Computed values

Sn₂GeSiO₈ in P2/m | optB88-vdW | calculated band gap: 0.93 eV
NaAg₃C₂O₆ in P-3m1 | HSE03 | calculated band gap: 2.13 eV
ordered Na₀.₅Li₂.₅P(11-20) surface in P3m1, 6.5 Å slab | HSE06 | calculated band gap: 1.55 eV
SnSSe in P2₁/m | r2SCAN+D3(BJ) | calculated band gap: 1.07 eV; vs observed: SnSSe (alloy, P-3m1): band gap 1.59 eV (nanostructure, diffuse reflectance)
Sr₂OS(11-20) surface in R-3m, 5.9 Å slab | PBE | calculated band gap: 1.47 eV
Mg3Zn2HgO6 in C2, (100) surface, 9.8 Å film | PBE | calculated band gap: 1.32 eV
ordered WS₁.₅Se₀.₅ in Cm, two-dimensional crystal, number of layers: 3 | HSE06@PBE | calculated band gap: 1.21 eV
CoTe2 in P-3m1, sheet, 1 layer | LDA (VWN) | calculated band gap: 0.00 eV; vs observed: bulk CoTe2 (Pnnm): band gap 0 eV (a metal, no gap)
In2SeS in P3m1, sheet, 3 layers | PBE+D3(BJ) | calculated band gap: 0.94 eV
monoclinic niobium(IV) telluride | rev-vdW-DF2 | calculated band gap: 0.00 eV; vs observed: band gap 0 eV (a metal, no gap)
cadmium(II) telluride (CdTe), (110)-oriented film, thickness of about 9 Å, with substitution of the outermost Te by Se | r²SCAN | calculated band gap: 1.59 eV
zirconium oxide (ZrO₂) in P4₂/nmc, (100)-oriented surface, 10.8 Å slab | PW91 | calculated band gap: 3.40 eV; vs observed: bulk ZrO2 (tetragonal, P42/nmc): band gap 5.8 eV